Computed values

Task: estimate the PBEsol result for the cesium beryllium antimonide Cs<sub>4</sub>BeSb<sub>2</sub> (#166).
Answer: m<sub>e</sub>* 0.29 m₀

Q: What does HSE06 give for the niobium palladium germanide NbPdGe (#186) (on the lattice of HfPdGe)?
A: The mean density of states in a window of roughly ±0.2 eV centred on E<sub>F</sub> is 0.612 states/eV per atom.

Q: What does r2SCAN give for the francium osmium fluoride FrOsF<sub>6</sub> (#166)?
A: The largest on-site spin moment is 1.675 Bohr magnetons.

Q: What does PET-OMat-S (machine-learned potential) give for YSc2AlN4 (Cmmm) (+3.6% biaxial strain in the (010) plane)?
A: The volume per atom is 12.0 A^3/atom.

Q: What does HSEsol give for the barium osmium indium oxide Ba<sub>2</sub>OsInO<sub>6</sub> (#225) (remark: not the ground state)?
A: The net magnetization is 0.30 Bohr magnetons per atom.

Task: estimate the LDA result for the cobalt bismuth sulfide CoBiS (#31) (remark: without LO-TO splitting).
Answer: maximum zone-center phonon frequency (no LO-TO splitting) 355 cm-1

Task: estimate the LDA result for the niobium iron phosphide NbFeP (#216).
Answer: volume per atom 13.6 A^3/atom

Task: estimate the PBEsol result for PbGeSi4 (Cm).
Answer: volume per atom 23.1 A^3/atom

Q: What does PBEsol give for EuAgTeF (P4/nmm)?
A: The calculated band-gap energy is 0.00 eV.

Experiment gives HfO2 (P21/c) a highest zone-centre phonon of 774 cm⁻¹ (monoclinic, highest Raman-active mode, Raman spectroscopy).
Task: estimate the r2SCAN result for monoclinic hafnia (remark: without LO-TO splitting).
Answer: maximum zone-center phonon frequency (no LO-TO splitting) 770 cm-1

Task: estimate the PET-OMat-S (machine-learned potential) result for Al<sub>3</sub>PSb<sub>2</sub> (#119) (at 1.5 GPa).
Answer: volume per atom 26.1 A^3/atom

Task: estimate the PBEsol result for the tantalum niobium nitride Ta<sub>2</sub>NbN<sub>3</sub> (#194) (remark: without LO-TO splitting).
Answer: maximum zone-center phonon frequency (no LO-TO splitting) 563 cm-1

When unstrained ZnS (P63mc) is measured, the volume is 19.81 Å³/atom (diffraction).
Q: What does PBEsol give for wurtzite zinc sulphide (#186) (-0.8% uniaxial strain along [11-20])?
A: The volume per atom is 19.2 A^3/atom.

In the lab, PdSe2 (Pbca) shows a volume of 21.20 Å³/atom (diffraction).
Task: estimate the HSE06 result for 1T-PdSe2 (P-3m1).
Answer: volume per atom 20.4 A^3/atom

Task: estimate the HSE06 result for ordered Mg<sub>0.5</sub>Cd<sub>0.25</sub>Zn<sub>0.25</sub>O (#115).
Answer: m<sub>e</sub>* 0.32 m₀

Task: estimate the r2SCAN result for the Mg-Ir-Au-Sn compound Mg<sub>4</sub>IrAuSn<sub>2</sub> (#187).
Answer: ρ 7.529 g/cm3, average distance from each atom to its closest neighbor 2.715 Å, lattice parameter a 4.620 Å, cell parameter along the c axis 8.637 Å and average nearest-neighbor distance at the 11-coordinate Au site 2.956 Å